DFT results

At the HSEsol level, CuPtAl2 [Cmmm] shows a theoretical bandgap of 0.0 eV.
According to r2SCAN0, Rb3Sc2AlSb3H3 [R3] has a theoretical bandgap of 3.1 eV.
At the GW (G0W0 from r2SCAN) level, NiAs-type MgTe (biaxial ε<sub>∥</sub> = +1.5%, (0001) plane) shows a theoretical bandgap of 1.8 eV. As measured, unstrained MgTe (zincblende, F-43m) has a band gap of 3.4 eV (direct, low temperature).
At the PBEsol level, 6H-ZnS (P = 1.5 GPa) shows a theoretical bandgap of 2.2 eV. Measurements on ZnS (6H, P63mc) at ambient pressure find a band gap of 3.84 eV.
At the DD-RSH-CAM level, SrCd<sub>2</sub>F<sub>6</sub> [P-31m] shows a theoretical bandgap of 10.2 eV.
At the HSE06 level, RuPtAl<sub>2</sub> [P4/mmm] shows a theoretical bandgap of 0.0 eV.
According to HISS+SOC, BaAu<sub>2</sub>Ge<sub>2</sub> [I4/mmm] has a theoretical bandgap of 0.0 eV.
According to HISS, WPtRh [P4/nmm] has a theoretical bandgap of 0.0 eV.
At the LDA level, CoNiB<sub>2</sub> [Amm2] (P = 8 GPa) shows a theoretical bandgap of 0.0 eV.
According to HISS, InAl<sub>4</sub>P<sub>2</sub>Sb<sub>3</sub> [R3m] has a theoretical bandgap of 0.5 eV.
According to PBE0, SiH3Br [Cmc21] (at 4 GPa) has a theoretical bandgap of 6.1 eV.
At the PBEsol+DMFT level, LiLuPdSn [F-43m] shows a theoretical bandgap of 0.2 eV.
According to HSE06, InB<sub>3</sub>P<sub>2</sub>Sb<sub>2</sub> [P-4m2] has a theoretical bandgap of 0.5 eV.
At the HSE06 level, In2AlGaSb4 [No. 8] shows a theoretical bandgap of 0.7 eV.
According to HSE06, Sr<sub>2</sub>InTaO<sub>6</sub> [C2/m] has a theoretical bandgap of 5.7 eV. In the lab, Sr2InTaO6 (P21/c) shows a band gap of 3.84 eV (powder, diffuse reflectance).
According to HSE06, TiMo<sub>5</sub> [P4/mmm] has a theoretical bandgap of 0.0 eV.
According to r2SCAN+SOC, Ti<sub>2</sub>VB<sub>2</sub> [P4/mbm] has a theoretical bandgap of 0.0 eV.
At the HSE06 level, Tl<sub>2</sub>ZrCl<sub>4</sub>IBr [Cm] (biaxial ε<sub>∥</sub> = +4.5%, (001) plane) shows a theoretical bandgap of 3.4 eV.
According to HISS, TiAl<sub>2</sub> [P6<sub>2</sub>22] (using the TiSi<sub>2</sub> cell parameters) has a theoretical bandgap of 0.0 eV.
At the PBE0 level, MgCN<sub>2</sub> [R-3m] (biaxial ε<sub>∥</sub> = +2%, (11-20) plane) shows a theoretical bandgap of 5.6 eV.
At the r2SCANh level, lithium niobate-type MgTiO<sub>3</sub> shows a theoretical bandgap of 4.8 eV. In experiments on MgTiO3 (R-3), the band gap is 3.7 eV (298 K).
At the HSE06 level, fluorite-type FeSi<sub>2</sub> (biaxial ε<sub>∥</sub> = -0.5%, (111) plane) shows a theoretical bandgap of 0.0 eV. Measurements on unstrained FeSi2 (beta (orthorhombic), Cmce) find a band gap of 0.81 eV (single crystal, 4 K, optical transmission).
At the HISS level, TiCo3Ga4 [P4/mmm] (on the lattice of MnCo3Ga4) shows a theoretical bandgap of 0.0 eV.
According to PBE0, Mg<sub>3</sub>V<sub>2</sub>O<sub>8</sub> [Cmce] (+3.6% [001] uniaxial strain) has a theoretical bandgap of 5.7 eV. Experimentally, unstrained Mg3V2O8 (Cmce) has an optical gap of 3.85 eV (fundamental absorption boundary, optical absorption).